Crystal, Symmetry, Case, Method, Remark, Result, experimental value
WCoRu3, Cm, -, PET-OMat-S (machine-learned potential), -, average volume per atom 13.6 Å³/atom, -
hexagonal MoTaN2, "P-6m2, No. 187", -, optB88-vdW, -, average DOS within approximately ±0.2 eV of the Fermi level 0.482 states/eV per atom; average electron speed at the Fermi level 4.549 10⁵ m/s, -
monoclinic C6H4BCl3N2Se, "C2/m, No. 12", 4.5 GPa, r²SCAN+D3(BJ), -, average volume per atom 11.7 Å³/atom, "C6H4BCl3N2Se (C2/m) at ambient pressure: volume = 14.43 Å³/atom (296 K, diffraction)"
monoclinic ordered Sr0.5Ca0.5N2, "C2, No. 5", -, DFT-PBEsol, without LO-TO splitting, highest optical phonon frequency at Γ 1591 1/cm, -
tetragonal ZnZrMg, "P4/nmm, No. 129", -, rSCAN, -, average DOS within approximately ±0.2 eV of the Fermi level 0.526 states/eV per atom, -
orthorhombic Ga3NiY4, "Imm2, No. 44", -, DFT-r2SCAN, -, ΔH_f -0.65 eV atom⁻¹, -
orthorhombic VTaSc2O8, "Amm2, No. 38", -, DFT-r2SCAN, -, ΔH_f -3.23 eV atom⁻¹, -
trigonal Sn3Sb2Se6, "P-31m, No. 162", "+1.5% shear, axes [11-20] and [0001]", PET-MAD-S 1.6 (machine-learned potential), -, energy difference ΔE with respect to the unstrained lattice 0.572 meV per atom; σ_shear 0.405 GPa, -
rhombohedral ScB6As7, "R3, No. 146", in the unit cell of AlB6As7, GFN1-xTB (tight binding), -, C33 226.3 GPa; C44 62.65 GPa; Poisson's ratio (Hill) 0.267; longitudinal sound velocity v_l (polycrystalline) 6.159 km/s; isotropic aggregate V_S 3.473 km/s; Debye temperature from elastic constants 476.1 K, -
Zr4CoRh5Sn4, Pm, -, DFT-HSE06, -, spin polarisation of the electronic states near the Fermi level 64.71 %; largest atomic spin magnetic moment 1.619 μ_B, -
monoclinic NiPd2Ti5Si8, "Pm, No. 6", (001) plane strained biaxially by +2%, DFT-PBEsol, -, average volume per atom 14.4 Å³/atom, -
cubic silver tetracyanoborate, "P-43m, No. 215", -, DFT-r2SCAN, doubtful, directionally averaged hole effective mass (harmonic mean) 4.625 m_0, -
orthorhombic Al2CuCo, "Imm2, No. 44", -, MACE-MPA-0 (machine-learned potential), -, lowest ω_opt(Γ) (< 0 if imaginary) 123.2 1/cm, -
monoclinic AgCd3Sc8, "C2/m, No. 12", "+2.25% shear, axes [010] and [100]", DFT-PBEsol, -, average DOS within approximately ±0.4 eV of the Fermi level 1.385 states/eV per atom; energy difference ΔE with respect to the unstrained lattice 0.739 meV per atom; σ_shear 0.545 GPa, -
orthorhombic Ni2CoTa, "Amm2, No. 38", (001) plane strained biaxially by +3%, DFT-PBEsol, -, average volume per atom 12.1 Å³/atom, -
tetragonal PdIr3La2Si4, "P-4m2, No. 115", -, DFT-r2SCAN, -, average DOS within approximately ±0.2 eV of the Fermi level 0.584 states/eV per atom; VRH shear modulus G 46.94 GPa; VRH Young's modulus 128.5 GPa; C11 231.9 GPa; C12 109.2 GPa; C13 137.9 GPa, -
CdZn7S6Se2, P3m1, -, MACE-MPA-0 (machine-learned potential), -, bulk modulus 63 GPa, -
BaZnS2O8, P-3, -, DFT-HSE06, -, ΔH_f -2.00 eV atom⁻¹, -
tetragonal Rh6CrY, "P4/mmm, No. 123", -, MS0, -, average volume per atom 14.5 Å³/atom, -
orthorhombic TiTe3Se, "Ama2, No. 40", -, DFT-r2SCAN, -, average DOS within approximately ±0.2 eV of the Fermi level 0.240 states/eV per atom; VRH shear modulus G 23.64 GPa; VRH Young's modulus 56.75 GPa; Poisson's ratio (Hill) 0.200; longitudinal sound velocity v_l (polycrystalline) 3.253 km/s; isotropic aggregate V_S 1.991 km/s, -
tetragonal CClN, "I4mm, No. 107", -, rVV10, -, C11 6.37 GPa; C12 8.23 GPa; C13 1.46 GPa; C33 63.33 GPa; C44 -1.43 GPa, -
tetragonal ZnNi3La2Sb4, "P-4m2, No. 115", uniaxially strained by +0.5% along [110], PBEsol+DMFT, -, largest screened d-shell local moment in the paramagnetic phase 0.033 μ_B; largest instantaneous d-shell magnetic moment 0.935 μ_B; quasiparticle mass enhancement 1.130, -
Al6Si5, R-3c, +1% uniaxial strain along [0001], DFT-r2SCAN, -, average volume per atom 19.3 Å³/atom, -
orthorhombic KCNS, "Pbcm, No. 57", "ε = +3% along [100], all other strain components zero", DFT-PBEsol, -, m_e* 0.85 m_0, -